Computed values

monoclinic Pt3S2Se4 [#8]; r2SCAN+D3(BJ); lattice constant a 12.21 Å; lattice constant b 3.666 Å; lattice constant c 8.224 Å; density 8.795 g/cm³; mean distance to the nearest neighbour 2.449 Å; β of the conventional cell 98.12 °
MgCd4SeTe4 [R3m]; r2SCAN; lattice constant a 4.566 Å; lattice constant c 55.86 Å; density 5.252 g/cm³; mean distance to the nearest neighbour 2.771 Å
rhombohedral Al3B2P3As2 [#160]; HSE06; lattice constant a 3.659 Å; lattice constant c 45.83 Å; density 3.238 g/cm³; mean distance to the nearest neighbour 2.180 Å; shortest distance from As to its first shell of neighbours 2.075 Å; longest distance from As to its first shell of neighbours 2.467 Å
rhombohedral AgNO3 [#161]; PBEsol; lattice constant a 5.096 Å; lattice constant c 17.09 Å; density 4.404 g/cm³; mean distance to the nearest neighbour 1.492 Å [measured: a = 5.16, c = 16.58 Å (diffraction structure determination); AgNO3 (Pbca): density 4.4 g/cm³ (298 K)]
tetragonal MgZn2O3 [#139], at p = 1.5 GPa; r2SCAN; lattice constant a 3.000 Å; lattice constant c 12.71 Å; density 5.894 g/cm³; mean distance to the nearest neighbour 2.110 Å; shortest distance from O to its first shell of neighbours 2.099 Å; longest distance from O to its first shell of neighbours 2.133 Å
monoclinic SrMg3SnN4 [#8], +0.75% isotropic strain within the (001) plane; HSE06; lattice constant a 12.16 Å; lattice constant b 3.470 Å; lattice constant c 8.529 Å; density 4.366 g/cm³; mean distance to the nearest neighbour 2.122 Å; shortest distance from Sr to its first shell of neighbours 2.730 Å
MgCdSSe [P3m1]; r2SCAN; lattice constant a 4.173 Å; lattice constant c 6.816 Å; density 4.003 g/cm³; mean distance to the nearest neighbour 2.531 Å; shortest distance from Se to its first shell of neighbours 2.579 Å; longest distance from Se to its first shell of neighbours 2.619 Å
rhombohedral ordered AlP0.5Sb0.5 [#160], at p = 4 GPa; PBEsol; lattice constant a 4.027 Å; lattice constant c 39.71 Å; density 3.693 g/cm³; mean distance to the nearest neighbour 2.424 Å; shortest distance from P to its first shell of neighbours 2.333 Å; longest distance from P to its first shell of neighbours 2.415 Å
tetragonal SrNi2Si2 [#139], -1.2% isotropic strain within the (001) plane; r2SCAN; lattice constant a 4.000 Å; lattice constant c 10.37 Å; density 5.229 g/cm³; mean distance to the nearest neighbour 2.463 Å; shortest distance from Si to its first shell of neighbours 2.279 Å; longest distance from Si to its first shell of neighbours 2.279 Å
monoclinic In5GaAs2Sb4 [#5], +4.5% isotropic strain within the (001) plane; r2SCAN; lattice constant a 14.84 Å; lattice constant b 6.611 Å; lattice constant c 8.797 Å; density 5.298 g/cm³; mean distance to the nearest neighbour 2.708 Å; shortest distance from As to its first shell of neighbours 2.562 Å
TiPd2Zn [I4/mmm]; r2SCAN; lattice constant a 3.953 Å; lattice constant c 7.438 Å; density 9.315 g/cm³; mean distance to the nearest neighbour 2.714 Å; mean distance from Ti to its 12 nearest neighbours 2.741 Å
Al3GaSb2Bi2 [Fmm2], -3% uniaxial strain along [010]; HSE06; lattice constant a 8.851 Å; lattice constant b 8.576 Å; lattice constant c 12.69 Å; density 5.603 g/cm³; mean distance to the nearest neighbour 2.677 Å; shortest distance from Al to its first shell of neighbours 2.660 Å